DFT results

ordered In0.5Al0.5Cl3, atomically thin sheet | BLYP | calculated largest E_g near the Fermi energy 3.857 eV | calculated electronic gap between occupied and empty levels 3.857 eV
Cd7STe6 (space group No. 160), V_Te^× center (site 3 of 6), 42-atom cell | r²SCAN | calculated largest E_g near the Fermi energy 0.769 eV | calculated electronic gap between occupied and empty levels 0.769 eV
TiO2-II | HSE06 | calculated largest E_g near the Fermi energy 4.237 eV | calculated electronic gap between occupied and empty levels 4.237 eV; vs lab value: TiO2 (Pbcn): optical gap 3.18 eV (nanostructure, roughly, taken as an indirect gap, at an unstated temperature, by EELS and diffuse reflectance, on a nanocrystalline powder)
Cs2InCl5 (space group No. 107), V_Cs^× center, 32-atom cell | DD-r²SCANH | calculated largest E_g near the Fermi energy 5.521 eV | total magnetization of the cell 1 Bohr magnetons | maximum site-projected spin moment 0.116 Bohr magnetons
Na3Mg2BiO6 (space group No. 12), Cd_Na center (site 1 of 2), 1 in 12 | HSE06 (remark: doubtful) | calculated largest E_g near the Fermi energy 3.002 eV
SiO2 (space group No. 12), Se_O center (site 2 of 8), 1 in 24 | GW (G0W0 from r²SCAN) | calculated largest E_g near the Fermi energy 7.375 eV | calculated electronic gap between occupied and empty levels 7.375 eV; vs lab value: undoped SiO2 (phase not stated): band gap 9.0 eV (300 K)
CaH4SeO6 (space group No. 15) | PBEsol | calculated largest E_g near the Fermi energy 3.760 eV | calculated electronic gap between occupied and empty levels 3.760 eV
Li3RuO4 (space group No. 13), V_Li^× center (site 1 of 3), 32-atom cell | DD-r²SCANH | calculated largest E_g near the Fermi energy 1.264 eV | calculated electronic gap between occupied and empty levels 1.264 eV | total magnetization of the cell 1 Bohr magnetons | maximum site-projected spin moment 1.705 Bohr magnetons